Computed values

A sheet of SnGeRhVTe6 (+4.8% biaxial strain in its plane) was studied in HSE06 hybrid DFT, where its highest spin magnetic moment among all atomic sites equals 2.049 μB.
Within PBE+D3(BJ), MoReS₃Se in #156 ((0001) biaxial strain, ε_∥ = +3.6%, ε_⊥ = 0) is found to have a highest spin magnetic moment among all atomic sites of 0.429 μB, an energy difference ΔE with respect to the unstrained lattice of 20.71 meV/atom and a mean in-plane stress σ_∥ (positive = tensile) of 4.817 GPa.
Within DFT-LDA, an isolated sheet of AgCrP₂Se₆ (+1.2% in-plane uniaxial strain perpendicular to the shortest lattice vector) is found to have a highest spin magnetic moment among all atomic sites of 3.190 μB.
Within PBE+U, Gd₄Cu₅P₇ in #121 is found to have a highest spin magnetic moment among all atomic sites of 6.900 μB.
Experiment gives BaMoP2O8 (C2/m) an ordered moment of 1.42 μB (for Mo, with a calculated covalent form factor, at 1.5 K, by neutron diffraction, on a powder). Within HSEsol, BaMoP₂O₈ in #12 is found to have a highest spin magnetic moment among all atomic sites of 1.696 μB.
Fe3Hf2Si2P2 in Cmce was studied in GGA-PBE, where its highest spin magnetic moment among all atomic sites equals 0.000 μB.
vanadium disulfide in #205 ((001) in-plane biaxial strain of +2%) was studied in revPBE, where its highest spin magnetic moment among all atomic sites equals 1.619 μB.
SrY₂CoO₅ in #71 ((001) in-plane biaxial strain of +2.4%) was studied in GGA-PBEsol (remark: doubtful: the k-mesh, or the interpolation on it, may be too coarse), where its highest spin magnetic moment among all atomic sites equals 1.736 μB.
CaMnO₂ in #12 ((001) in-plane biaxial strain of -2.4%) was studied in r2SCAN meta-GGA, where its highest spin magnetic moment among all atomic sites equals 4.503 μB.
Within PBE+U, Ni₂PbSnO₇ in #46 is found to have a highest spin magnetic moment among all atomic sites of 1.390 μB.
In the lab, KCrS2 (R-3m) shows an ordered moment of 3.04 μB (for Cr, powder neutron diffraction). KCrS2 in R-3m (spins alternating (10-10) planes) was studied in r2SCAN meta-GGA, where its highest spin magnetic moment among all atomic sites equals 2.986 μB and its ΔE vs. ferromagnetic start equals 43.96 meV per Cr atom.
MnCoF4 in Cmm2 (+1.6% uniaxial strain along [010], other dimensions held) was studied in GGA-PBE, where its highest spin magnetic moment among all atomic sites equals 4.550 μB, its energy difference ΔE with respect to the unstrained lattice equals 1.094 meV/atom and its uniaxial normal stress (compression negative) equals 2.390 GPa.